Compound; Space group; Case; Theory; Remark; V/N [Å3/atom]; lab value
hcp Mg; P63/mmc; at 4 GPa; SCAN; -; 20.6; Mg (P63/mmc) at ambient pressure: volume 23.79 Å³/atom (diffraction)
GeSi2O6; C2, No. 5; -; DFT-PBEsol; -; 13.0; -
ilmenite-type magnesium metagermanate; -; -; rigid-ion Morse (force field); -; 9.9; volume 9.67 Å³/atom (diffraction)
GaZn2Si; Fm-3m, No. 225; at 12 GPa; PET-OMat-S (machine-learned potential); -; 14.6; -
PtCoNi2Si2; P3m1; -; PET-OMat-S (machine-learned potential); -; 11.8; -
platinum silicide; F-43m, No. 216; at 12 GPa; DFT-PBE; -; 18.5; PtSi (Pnma) at ambient pressure: volume 14.79 Å³/atom (diffraction)
Pd2CaSi2; I4/mmm, No. 139; -; SevenNet-0 (machine-learned potential); -; 17.7; -
PbSi4C5; R3m, No. 160; -; PET-OMat-S (machine-learned potential); -; 11.9; -
BaSeS; Cc, No. 9; -; DFT (r2SCAN); -; 31.8; -
Nb2SiC; P4/mmm, No. 123; -2% biaxial strain in the (001) plane; MACE-MPA-0 (machine-learned potential); -; 13.5; -
Zr2SiGe; Pmn21; -; DFT-PBEsol; -; 17.8; -
TiZrN2; P4/mmm, No. 123; -; DFT-PBE; -; 11.0; -
alpha-titanium; -; -; DFT (LDA); -; 16.1; volume 17.64 Å³/atom (diffraction)
Hf4Co7Ge6; Im-3m; -; DFT-PBE; -; 14.2; -
B2 nickel monoaluminide; Pm-3m, No. 221; -1.5% biaxial strain in the (001) plane; DFT-PBEsol; -; 11.7; unstrained NiAl (Pm-3m): volume 11.96 Å³/atom (diffraction)
CdSiS2; P-6m2, No. 187; -; rev-vdW-DF2; -; 22.4; -
HfVN2; P4/mmm; spins ferromagnetic; DFT-PBEsol; -; 10.1; -
AlNaTe2; I4/mcm, No. 140; -; DFT (LDA); -; 27.5; -
Heusler InAg2La; -; +1.5% biaxial strain in the (110) plane; DFT-PBEsol; -; 22.8; unstrained InAg2La (Fm-3m): volume 22.90 Å³/atom (diffraction)
cubic perovskite SRO; -; -; PET-OMat-S (machine-learned potential); not the ground state; 12.5; SrRuO3 (Pnma): volume 12.08 Å³/atom (diffraction)
Hf2ScKO6; Amm2, No. 38; at 2.5 GPa; DFT-PBEsol; -; 13.3; -
Ti4Si3Ge; P2/m, No. 10; +1% biaxial strain in the (001) plane; PET-OMat-S (machine-learned potential); -; 15.3; -
Mn2HfSr3O9; P4mm, No. 99; -; DFT (r2SCAN); -; 12.1; -
Pb3RhLa; I4mm, No. 107; -; DFT-PBEsol; -; 26.9; -
ZnCdO2; P3m1, No. 156; -1.5% biaxial strain in the (0001) plane; PET-OMAD-S (machine-learned potential); -; 13.6; -
Pt3Mg2O8; R-3m, No. 166; +3% biaxial strain in the (10-10) plane; DFT-PBEsol; -; 12.2; -
niobium mononitride; Fm-3m, No. 225; -; DFT (r2SCAN); doubtful: the cell's symmetry or starting geometry may have kept it from a lower structure; 10.7; volume 10.52 Å³/atom (diffraction)
Al2PAs; R3m, No. 160; at 2 GPa; PET-OMAD-S (machine-learned potential); -; 21.1; -
Hg2SnSe2Te; P3m1; at 1.5 GPa; PET-MAD-S 1.6 (machine-learned potential); -; 25.6; -
TaWCo6; P-6m2; -; MACE-MPA-0 (machine-learned potential); -; 11.9; -
Cd2SO; P4/mmm, No. 123; +0.5% biaxial strain in the (110) plane; DFT-PBEsol; -; 16.5; -
Al5GaPSb4As; Pm, No. 6; +0.75% biaxial strain in the (100) plane; DFT-PBE; -; 27.6; -